With PET-OMat-S (machine-learned potential), we obtain for Ag3Au3CaLa2 [P-62m, no. 189] a volume of 25 A^3/atom.
With r²SCAN, we obtain for Sr3Ti2O6 [I4/mmm] a volume of 14 A^3/atom.
With r²SCAN, we obtain for Pb5S3Se2SnTe [Cm, no. 8] a volume of 29 A^3/atom.
Calculations on Pd7Ni5 [C2/m] with r²SCAN yield a volume of 13 A^3/atom.
With PBEsol, we obtain for low quartz (O2Si) a volume of 13 A^3/atom. As measured, it has a volume of 12.56 Å³/atom (diffraction).
Calculations on Cd3Hg2S6Zn [P1, no. 1] with PET-OMat-S (machine-learned potential) yield a volume of 25 A^3/atom.
Calculations on Hg2S3TeZn2 [P3m1, no. 156] with PBEsol yield a volume of 24 A^3/atom.
With OFR2, we obtain for GaPdSc3Sn [I4/mmm, no. 139] a volume of 20 A^3/atom.
Calculations on Cd4S2Te3Zn [Cm, no. 8] with PET-OMat-S (machine-learned potential) yield a volume of 30 A^3/atom.
With PBEsol, we obtain for PuRh3 [Pm-3m, no. 221] a volume of 15 A^3/atom. When PuRh3 (Pm-3m) is measured, the volume is 16.51 Å³/atom (diffraction).
With PET-OMAD-S (machine-learned potential), we obtain for AgBaInMg2 [Fmm2, no. 42] a volume of 27 A^3/atom.
Calculations on Hf5MnRh4 [P4/mmm] with PET-OMat-S (machine-learned potential) yield a volume of 17 A^3/atom.
Calculations on Cu8Sn3 [C2/m, no. 12] with HSE06 yield a volume of 15 A^3/atom.
Calculations on AuCuNNi2 [P4/mmm, no. 123] with PBEsol yield a volume of 11 A^3/atom.
With r²SCAN+rVV10, we obtain for S2SnTe2W [Cm, no. 8] a volume of 25 A^3/atom.
Calculations on NiSn3Sr [I4mm, no. 107] with PET-OMat-S (machine-learned potential) yield a volume of 25 A^3/atom. When NiSn3Sr (I4mm) is measured, the volume is 24.44 Å³/atom (diffraction).